DFT results

With DFT (LDA), we obtain for zinc-blende gallium nitride in F4̄3m, #216 a Poisson's ratio (Hill average) of 0.268, a Vickers hardness (empirical estimate) of 16.77 GPa, a longitudinal speed of sound in a polycrystal of 7.473 km/s, a transverse speed of sound in a polycrystal of 4.209 km/s and an elastic Debye temperature of 625.1 K. Measurements on GaN (F-43m) find a Knoop hardness of 1830 kgf/mm² (zincblende). Measurements on GaN (P63mc) find a Poisson's ratio of 0.183 (298 K), a longitudinal speed of sound of 7.799 km/s (single crystal, average of measured single-crystal elastic constants) and a transverse speed of sound of 4.444 km/s (single crystal, average of measured single-crystal elastic constants). Measurements on GaN (wurtzite, P63mc) find a Debye temperature of 600 K.

Calculations on PdIn3 in Pm-3m (on the lattice of PdCd3) with DFT-PBEsol yield a Poisson's ratio (Hill average) of 0.472.

With PBE+D3, we obtain for cubic B₄SbAs₃ in P4̄3m, #215 a Poisson's ratio (Hill average) of 0.141, a Vickers hardness (empirical estimate) of 16.98 GPa, a longitudinal speed of sound in a polycrystal of 7.030 km/s, a transverse speed of sound in a polycrystal of 4.546 km/s and an elastic Debye temperature of 603.9 K.

Calculations on C15 LaPt₂ with DFT (r2SCAN) yield a Poisson's ratio (Hill average) of 0.324, a longitudinal speed of sound in a polycrystal of 4.004 km/s, a transverse speed of sound in a polycrystal of 2.045 km/s and an elastic Debye temperature of 251.1 K. Measurements on it find a Debye temperature of 236 K.

With optB88-vdW, we obtain for cubic gallium phosphide a Poisson's ratio (Hill average) of 0.230, a Vickers hardness (empirical estimate) of 7.556 GPa, a longitudinal speed of sound in a polycrystal of 5.995 km/s, a transverse speed of sound in a polycrystal of 3.549 km/s and an elastic Debye temperature of 423.9 K. In experiments on it, the Poisson's ratio is 0.307 (zincblende), the Knoop hardness is 945 kgf/mm² (sphalerite, 25 g load), the longitudinal speed of sound is 6.33 km/s, the transverse speed of sound is 3.75 km/s and the Debye temperature is 446 K (300 K).

With PBEsol+D3, we obtain for spinel zinc indate a Poisson's ratio (Hill average) of 0.330, a longitudinal speed of sound in a polycrystal of 5.922 km/s, a transverse speed of sound in a polycrystal of 2.980 km/s and an elastic Debye temperature of 426.0 K.

With DFT-PBE, we obtain for cubic potassium cadmium trichloride in Pm3̄m, #221 a Poisson's ratio (Hill average) of 0.322, a longitudinal speed of sound in a polycrystal of 4.021 km/s, a transverse speed of sound in a polycrystal of 2.062 km/s and an elastic Debye temperature of 224.3 K.

Calculations on pyrite-type HInO₂ with DFT-PBEsol yield a Poisson's ratio (Hill average) of 0.304, a longitudinal speed of sound in a polycrystal of 6.422 km/s, a transverse speed of sound in a polycrystal of 3.408 km/s and an elastic Debye temperature of 537.0 K.

With DFT (LDA), we obtain for B1 indium nitride a Poisson's ratio (Hill average) of 0.260, a longitudinal speed of sound in a polycrystal of 6.235 km/s, a transverse speed of sound in a polycrystal of 3.550 km/s and an elastic Debye temperature of 510.8 K. In the lab, InN (wurtzite, P63mc) shows a Debye temperature of 660 K (calorimetric, calorimetry).

Calculations on hawleyite (cadmium sulfide) with DFT-PBE yield a Poisson's ratio (Hill average) of 0.353, a longitudinal speed of sound in a polycrystal of 4.103 km/s, a transverse speed of sound in a polycrystal of 1.956 km/s and an elastic Debye temperature of 221.5 K. When CdS (P63mc) is measured, the Poisson's ratio is 0.38. When CdS (hexagonal, class 6mm, P63mc) is measured, the transverse speed of sound is 1800 m/s (piezoelectrically stiffened shear mode v4D). When CdS (wurtzite, P63mc) is measured, the longitudinal speed of sound is 4.24 km/s and the Debye temperature is 220 K.

Calculations on rock-salt aluminum nitride with DFT-PBEsol yield a Poisson's ratio (Hill average) of 0.166, a longitudinal speed of sound in a polycrystal of 11.80 km/s, a transverse speed of sound in a polycrystal of 7.466 km/s and an elastic Debye temperature of 1206 K. In the lab, AlN (wurtzite, P63mc) shows a Poisson's ratio of 0.23 (ceramic), a longitudinal speed of sound of 10127 m/s, or 10.127 km/s, a transverse speed of sound of 6333 m/s and a Debye temperature of 950 K (0 K, calorimetric).

With DFT-PBE, we obtain for rock-salt tin antimonide in Fm3̄m, #225 a Poisson's ratio (Hill average) of 0.271, a longitudinal speed of sound in a polycrystal of 3.580 km/s, a transverse speed of sound in a polycrystal of 2.006 km/s and an elastic Debye temperature of 213.4 K. When SnSb (rhombohedral, incommensurately modulated superlattice, R-3m) is measured, the Debye temperature is 208 K (calorimetric, specific heat).

Calculations on cubic zinc sulfide with DFT-PBE yield a Poisson's ratio (Hill average) of 0.296, a longitudinal speed of sound in a polycrystal of 5.346 km/s, a transverse speed of sound in a polycrystal of 2.880 km/s and an elastic Debye temperature of 351.7 K. Experiment gives ZnS (F-43m) a Poisson's ratio of 0.28 (multispectral grade), a longitudinal speed of sound of 5.51 km/s (β), a transverse speed of sound of 2.78 km/s (from the shear modulus and density) and a Debye temperature of 310 K (sphalerite).

With DFT-PBE, we obtain for cubic lead titanate in Pm3̄m, #221 (lattice fixed to that of PbHfO₃) a Poisson's ratio (Hill average) of 0.239, a longitudinal speed of sound in a polycrystal of 4.805 km/s, a transverse speed of sound in a polycrystal of 2.813 km/s and an elastic Debye temperature of 382.4 K. As measured, unstrained PbTiO3 (perovskite, P4mm) has a Poisson's ratio of 0.2 (ceramic, approximate). As measured, unstrained PbTiO3 (P4mm) has a Debye temperature of 337 K (polycrystal, calorimetric, specific heat).

With DFT-PBE, we obtain for cubic titanium carbide in Fm3̄m, #225 (lattice fixed to that of VC) a Poisson's ratio (Hill average) of 0.252, a longitudinal speed of sound in a polycrystal of 11.36 km/s, a transverse speed of sound in a polycrystal of 6.545 km/s and an elastic Debye temperature of 1041 K. Experimentally, unstrained TiC (Fm-3m) has a longitudinal speed of sound of 10.03 km/s (298 K), a transverse speed of sound of 6.1 km/s (ceramic, 96% dense, pulse-echo ultrasonic) and a Debye temperature of 845 K (calorimetric, per gram-atom basis, average or preferred value, low-temperature heat capacity). Experimentally, unstrained TiC (face centered cubic, Fm-3m) has a Poisson's ratio of 0.19.

Calculations on CsCdBr3 in Pm-3m (on the lattice of CsPbBr3) with PBEsol+D3 yield a Poisson's ratio (Hill average) of 0.195, a longitudinal speed of sound in a polycrystal of 2.368 km/s, a transverse speed of sound in a polycrystal of 1.458 km/s and an elastic Debye temperature of 141.0 K.

Calculations on LiZnN in F-43m with DFT (LDA) yield a Poisson's ratio (Hill average) of 0.208, a longitudinal speed of sound in a polycrystal of 7.280 km/s, a transverse speed of sound in a polycrystal of 4.420 km/s and an elastic Debye temperature of 694.2 K.

Calculations on cubic thallium lead iodide in Pm3̄m, #221 (lattice fixed to that of CsPbI₃) with revPBE yield a Poisson's ratio (Hill average) of 0.317, a longitudinal speed of sound in a polycrystal of 1.917 km/s, a transverse speed of sound in a polycrystal of 0.992 km/s and an elastic Debye temperature of 86.73 K.

Calculations on galena (lead sulfide) (initial symmetry R3m) with DFT-PBE yield a Poisson's ratio (Hill average) of 0.260, a longitudinal speed of sound in a polycrystal of 3.535 km/s, a transverse speed of sound in a polycrystal of 2.012 km/s and an elastic Debye temperature of 220.5 K. When PbS (Fm-3m) is measured, the Poisson's ratio is 0.276 (isotropic average of measured elastic constants), the longitudinal speed of sound is 3450 m/s (300 K, ultrasonic pulse-echo), the transverse speed of sound is 1910 m/s (NaCl type) and the Debye temperature is 225 K (cubic NaCl, calorimetric, three-dimensional Debye fit, 50 K to room temperature).

With DFT (r2SCAN), we obtain for AuCu3-type YTl3 in Pm-3m a Poisson's ratio (Hill average) of 0.352, a longitudinal speed of sound in a polycrystal of 2.688 km/s, a transverse speed of sound in a polycrystal of 1.284 km/s and an elastic Debye temperature of 144.7 K.

With DFT (r2SCAN), we obtain for rock-salt barium sulfide a Poisson's ratio (Hill average) of 0.252, a longitudinal speed of sound in a polycrystal of 4.346 km/s, a transverse speed of sound in a polycrystal of 2.501 km/s and an elastic Debye temperature of 256.7 K.

Calculations on cubic SnOS in P2₁3, #198 with DFT-PBEsol yield a Poisson's ratio (Hill average) of 0.417, a longitudinal speed of sound in a polycrystal of 4.535 km/s, a transverse speed of sound in a polycrystal of 1.710 km/s and an elastic Debye temperature of 227.1 K.

With DFT (LDA), we obtain for Mn3RhN in Pm-3m a Poisson's ratio (Hill average) of 0.262, a longitudinal speed of sound in a polycrystal of 7.988 km/s, a transverse speed of sound in a polycrystal of 4.539 km/s and an elastic Debye temperature of 697.7 K.

Calculations on B2 ruthenium monosilicide with RPBE yield a Poisson's ratio (Hill average) of 0.319, a longitudinal speed of sound in a polycrystal of 6.789 km/s, a transverse speed of sound in a polycrystal of 3.504 km/s and an elastic Debye temperature of 499.1 K.

With DFT-PBEsol, we obtain for cubic ordered Mg₀.₇₅Zn₀.₂₅O in Pm3̄m, #221 a Poisson's ratio (Hill average) of 0.229, a longitudinal speed of sound in a polycrystal of 8.442 km/s, a transverse speed of sound in a polycrystal of 5.007 km/s and an elastic Debye temperature of 781.0 K.

Calculations on zinc-blende beryllium oxide with r2SCAN+D4 yield a Poisson's ratio (Hill average) of 0.201, a longitudinal speed of sound in a polycrystal of 12.09 km/s, a transverse speed of sound in a polycrystal of 7.393 km/s and an elastic Debye temperature of 1282 K. Experiment gives BeO (P63mc) a Poisson's ratio of 0.26 (ceramic), a longitudinal speed of sound of 12.16 km/s (298 K), a transverse speed of sound of 7059 m/s (ceramic, 99.5% pure, density 2.86 g/cm3, goniometric acoustic velocity) and a Debye temperature of 1173 K.

Calculations on fluorite-type mercuric fluoride (lattice fixed to that of CdF₂) with DFT-PBEsol yield a Poisson's ratio (Hill average) of 0.404, a longitudinal speed of sound in a polycrystal of 4.410 km/s, a transverse speed of sound in a polycrystal of 1.771 km/s and an elastic Debye temperature of 252.8 K.

Calculations on cubic potassium aluminate in Fd3̄m, #227 with WC yield a Poisson's ratio (Hill average) of 0.330.

Calculations on L12 Ni₃Ge with DFT (r2SCAN) yield a Poisson's ratio (Hill average) of 0.305, a longitudinal speed of sound in a polycrystal of 6.048 km/s, a transverse speed of sound in a polycrystal of 3.202 km/s and an elastic Debye temperature of 478.3 K.

Calculations on half-Heusler lithium zinc arsenide with DFT-PBEsol yield a Poisson's ratio (Hill average) of 0.207, a longitudinal speed of sound in a polycrystal of 4.978 km/s, a transverse speed of sound in a polycrystal of 3.027 km/s and an elastic Debye temperature of 387.4 K.

With DFT (LDA), we obtain for Cu2O in Pn-3m a Poisson's ratio (Hill average) of 0.493, a longitudinal speed of sound in a polycrystal of 4.732 km/s, a transverse speed of sound in a polycrystal of 0.566 km/s and an elastic Debye temperature of 83.38 K. In the lab, it shows a Poisson's ratio of 0.453 (Cu2O type, 293 K, Hill average from single-crystal elastic constants, ultrasonic pulse), a longitudinal speed of sound of 4.5 km/s (single crystal) and a Debye temperature of 185 K (cuprite, low-temperature limit).

Calculations on cubic strontium zirconate with DFT (LDA) yield a Poisson's ratio (Hill average) of 0.261, a longitudinal speed of sound in a polycrystal of 7.486 km/s, a transverse speed of sound in a polycrystal of 4.260 km/s and an elastic Debye temperature of 590.3 K. As measured, SrZrO3 (Pnma) has a Poisson's ratio of 0.25.